Computed values

When Ruddlesden-Popper Ba3Zr2S7 (space group P42/mnm) is calculated with r2SCAN0, the V/N is 26.7 Å³ per atom. Measurements on Ba3Zr2S7 (P42/mnm) find a volume of 26.32 Å³/atom (153 K, diffraction).
When C14 TiCr2 (space group P63/mmc) is calculated with r2SCAN+D3, the ΔH_f is 0.09 eV atom⁻¹.
When karrooite (MgTi2O5) (space group Cmcm) (using the r²SCAN-relaxed structure) is calculated with HSE06, the calculated electronic band gap is 4.48 eV. As measured, MgTi2O5 (Cmcm) has a band gap of 3.4 eV (pseudobrookite).
We ran PBE0 on NbIr (space group P4/mmm) and found that its V/N is 15.6 Å³ per atom. Experiment gives it a volume of 15.66 Å³/atom (diffraction).